Computed values

* trigonal PtK2C2 [No. 164]: GLLB-SC mean electron effective mass 0.36 m_e
* cubic Sn3SiC4 [No. 215]: SCAN theoretical smallest direct gap 1.985 eV
* rhombohedral FeRuBi2O6 [No. 146], -1% (0001) biaxial strain: DFT-PBEsol lattice constant a 5.562 Å, lattice constant c 13.56 Å, density 9.203 g/cm³, mean distance to the nearest neighbour 2.061 Å, shortest distance from Fe to its first shell of neighbours 1.962 Å, longest distance from Fe to its first shell of neighbours 2.105 Å
* L10 FeNi [No. 123], optimized from a Cmmm geometry: DFT-PBE density of states within about 0.2 eV of the Fermi level 0.633 states/eV per atom, mean Fermi velocity 4.685 10⁵ m/s, spin polarisation near the Fermi level -45.23 %, largest spin moment on one atom 2.639 μB, energy relative to the P4mm structure -23.46 meV/atom; vs lab value: Fe0.5Ni0.5 (alloy, Fm-3m): ordered moment = 2.54 μB (single crystal, for Fe, 300 K, disordered, neutron scattering)
* SiGe [R-3m], +0.5% uniaxial strain along [0001]: GFN1-xTB (tight binding) energy relative to the unstrained cell 0.229 meV/atom, uniaxial stress, positive in tension 0.589 GPa
* AgSbBr4, sheet: DFT-r2SCAN electron affinity 4.60 eV
* rhombohedral AlIn2ScO6 [No. 146]: DFT (LDA) volume 11.1 Å³/atom
* monoclinic Al5GaSb3As3 [No. 6], uniaxially strained by +0.5% along [001]: PET-MAD-S 1.6+D3(BJ) (machine-learned potential) volume 25.7 Å³/atom
* NiCuAl2 [P4mm]: PET-OMat-S (machine-learned potential) (remark: without LO-TO splitting) highest zone-center phonon frequency 354 cm-1
* PbSi7 [R3m]: DFT-PBEsol volume 22.0 Å³/atom
* rhombohedral GeSi3 [No. 160], +1% (0001) biaxial strain: PET-OMat-S (machine-learned potential) volume 21.5 Å³/atom
* BaSrZr2O6 [Fm-3m], -0.8% biaxial strain in the (111) plane: HSE06@PBE theoretical smallest direct gap 5.111 eV
* anti-NiAs-type NbN: PET-MAD-S 1.6 (machine-learned potential) volume 10.7 Å³/atom; vs lab value: volume = 10.55 Å³/atom (diffraction)
* monoclinic Al4PAs2Sb [No. 8]: PET-OMat-S (machine-learned potential) bulk modulus 64 GPa
* Ge3Si3N8 [P-6], +3% uniaxial strain along [1-100]: DFT-PBEsol uniaxial stress, positive in tension 7.723 GPa
* trigonal NiPd2Si6 [No. 164]: PET-OMat-S (machine-learned potential) (remark: doubtful: it relaxed to a cell whose proportions differ from the given one's by over 8%) formation energy -0.25 eV/atom
* cubic perovskite BiKO3 [No. 221]: PET-OMAD-S (machine-learned potential) volume 14.9 Å³/atom
* rhombohedral GaInSe3 [No. 148]: DFT-PBE volume 24.4 Å³/atom
* tetragonal ZrSiSe4 [No. 115], at a pressure of 1 GPa: DFT-PBEsol change in volume -1.394 %
* tetragonal NiLa2SrO5 [No. 140]: DFT-r2SCAN largest spin moment on one atom 1.540 μB
* trigonal CeSrO3 [No. 156]: PBE+U (remark: doubtful) mean electron effective mass 7.56 m_e
* α-GeTe [R3m]: DFT-PBE (remark: without LO-TO splitting) highest zone-center phonon frequency 163 cm-1; vs lab value: highest zone-centre phonon = 123 cm⁻¹ (Raman)
* rhombohedral B5NP2As2 [No. 160]: HSE03 theoretical smallest direct gap 0.600 eV
* cubic LaSc3 [No. 225]: DFT-PBE lowest optical phonon at the zone centre (negative if imaginary) 99.26 cm⁻¹
* orthorhombic SnSi5 [No. 38]: DFT-r2SCAN theoretical band gap 0.00 eV
* TiTa3O8 [P2/m]: DFT-PBEsol formation energy -2.82 eV/atom
* cubic AlAgK2Cl6 [No. 225], (001) in-plane biaxial strain of +1.6%, no out-of-plane cell relaxation: DFT (LDA) mean electron effective mass 0.30 m_e
* GaAl5P6 [Cm]: optB88-vdW (remark: doubtful) mean electron effective mass 0.34 m_e
* Ge3N4 [I-43d], -0.75% biaxial strain in the (111) plane: DFT-PBEsol energy relative to the unstrained cell 1.879 meV/atom, mean in-plane stress, positive in tension -3.355 GPa
* orthorhombic WTaAs2 [No. 25], -2.4% (100) biaxial strain: PET-OMat-S (machine-learned potential) energy relative to the unstrained cell 21.08 meV/atom, mean in-plane stress, positive in tension -8.257 GPa
* tetragonal AlTi [No. 129], uniaxially strained by +2% along [110]: DFT-r2SCAN (remark: doubtful) energy relative to the unstrained cell 1.671 meV/atom
* rhombohedral VTiO3 [No. 148], -1% (0001) biaxial strain: SevenNet-0 (machine-learned potential) (remark: not the ground state) volume 10.8 Å³/atom